SrH2CaO2BrCl (Cm) was studied in GW (G0W0@PBEsol), where its computed band gap equals 6.9 eV. Within BEEF-vdW, HfTe2Se (P21/m) is found to have a volume of 28 Å³/atom. Within PBEsol, ordered Sc3Al0.5Ga0.5N (Fm-3m, cubic) is found to have a bulk modulus of 118 GPa. BeCdGeS3O (P1, triclinic) was studied in PBEsol, where its longitudinal speed of sound in a polycrystal equals 4.929 km/s, its transverse speed of sound in a polycrystal equals 2.632 km/s and its elastic Debye temperature equals 331.9 K. SnFe3Ge2 (P6/mmm, hexagonal) ([11-20] axis strained uniaxially by -1%) was studied in r2SCAN, where its lowest optical phonon at the zone centre (negative if imaginary) equals 67.83 cm⁻¹. Within r2SCAN, Mg6In2N (Fm-3m, cubic) is found to have a volume of 19 Å³/atom. Within r2SCAN, Rb4STe (R-3m) is found to have a lowest optical phonon at the zone centre (negative if imaginary) of 38.32 cm⁻¹, a mean lattice thermal conductivity at 300 K of 0.984 W/(m K), a lattice thermal conductivity across the c axis at 300 K of 0.937 W/(m K), a lattice thermal conductivity along the c axis at 300 K of 1.078 W/(m K) and a mean lattice thermal conductivity at 300 K with a single isotope of each element of 0.986 W/(m K). Within r2SCAN, CuAu-ordered GaAlN2 (P-4m2) (at 4 GPa) is found to have an electron effective mass of 0.27 m_e. Within r2SCAN, MgHgSiGeAs4 (I-4) is found to have a hole mass (harmonic mean over directions) of 0.145 m_e, a highest zone-centre vibration of the computed cell of 379.4 cm⁻¹ and an energy of mixing from MgHgSi2As4 and MgHgGe2As4 in the I-4 structure of -0.454 meV/atom. Within r2SCAN, Be3N2 (P63/mmc, hexagonal) ((0001) in-plane biaxial strain of -1.2%) is found to have a computed smallest direct gap of 5.458 eV. When Be3N2 (Ia-3) is measured, the band gap is 3.8 eV (film, ellipsometry). Ba2InPO6 (Fm-3m, cubic) ((001) in-plane biaxial strain of +2.25%) was studied in PBEsol, where its lowest optical phonon at the zone centre (negative if imaginary) equals 107.8 cm⁻¹. Within PBEsol, BaLaCoSe4 (I4mm, tetragonal) is found to have a formation energy of -1.3 eV/atom.